PbZnSe2, freestanding sheet, biaxially strained in plane by +3%
functional: DFT (PBE)
remark: without LO-TO splitting
highest zone-center phonon frequency: 209 cm-1

CaCd2As2 in P-3m1, -1.5% biaxial strain in the (0001) plane, other dimensions held
functional: PBEsol+D3
hole mass (harmonic mean over directions): 0.102 m_e
energy relative to the unstrained cell: 5.243 meV/atom
mean in-plane stress, positive in tension: -2.576 GPa

Al2PSb in P-4m2
functional: DFT (PBEsol)
elastic Debye temperature: 364.4 K

Mg5SSe3Te in Imm2
functional: HSE06 hybrid DFT
calculated smallest direct gap: 2.890 eV

rock-salt ScS
functional: SCAN
volume: 17.7 Å³/atom
lab value: volume = 17.23 Å³/atom (diffraction)

Ba3HfTi2O9 in Pmm2, under biaxial strain of +1.2% in the (100) plane
functional: r2SCAN meta-GGA
mean electron effective mass: 0.91 m_e

B2 PtAl in Pm-3m
functional: r2SCAN+rVV10
bulk modulus: 210 GPa

Ge2ScSbTe5 in Cm
functional: PET-OMat-S (machine-learned potential)
volume: 31.3 Å³/atom